According to DFT-HSE06, fluorite cadmium fluoride (No. 225) (-0.75% uniaxial strain along [111]) has a calculated band gap Eg of 5.15 eV. Experiment gives unstrained CdF2 (cubic fluorite, Fm-3m) a band gap of 8.0 eV.
According to DFT-HSE06, double perovskite Ba2ScTaO6 (No. 225) has a calculated band gap Eg of 4.69 eV. When it is measured, the band gap is 4.66 eV (powder, diffuse reflectance).
At the DFT-PBEsol level, Fe2CoPtNi2 (P4mm) (-2.4% biaxial strain in the (110) plane) shows a calculated band gap Eg of 0.00 eV.
According to DFT-HSE06, BaBi2Al2O7 (No. 155) (-0.75% biaxial strain in the (0001) plane) has a calculated band gap Eg of 4.62 eV.
According to r²SCAN0, CuCdInS3 (No. 8) has a calculated band gap Eg of 1.99 eV.
According to r²SCAN+SOC, ScPtPdIn (No. 216) has a calculated band gap Eg of 0.00 eV.
According to DFT-r2SCAN, In5N3Sb2 (R-3m) (on the lattice of In5N3As2) has a calculated band gap Eg of 0.00 eV.
According to DFT-PBEsol, ScHf3O2S2 (No. 156) has a calculated band gap Eg of 0.00 eV.
According to HISS+SOC, Pb2CdI6 (No. 162) (at 6 GPa) has a calculated band gap Eg of 2.10 eV.
At the DFT-HSE06 level, In3GaPSb3 (No. 160) shows a calculated band gap Eg of 0.00 eV.
At the HSE06+D3(BJ) level, ZrSn2S3Se3 (No. 156) (-0.75% uniaxial strain along [11-20]) shows a calculated band gap Eg of 1.17 eV.
At the DFT-HSE06 level, LiVCoAl (No. 216) (+2.4% biaxial strain in the (001) plane, other dimensions held) shows a calculated band gap Eg of 0.89 eV.
At the revM06 level, Si3Ge2Sn (No. 119) (-2.4% uniaxial strain along [001]) shows a calculated band gap Eg of 1.72 eV.
At the DFT-HSE06 level, BaMg2AsBi (No. 156) shows a calculated band gap Eg of 1.12 eV.
At the DFT-HSE06 level, LiLuNiSn (No. 216) (-2% biaxial strain in the (001) plane) shows a calculated band gap Eg of 0.53 eV.
At the DFT-HSE06 level, Ra2LaMoO6 (Fm-3m) shows a calculated band gap Eg of 0.00 eV.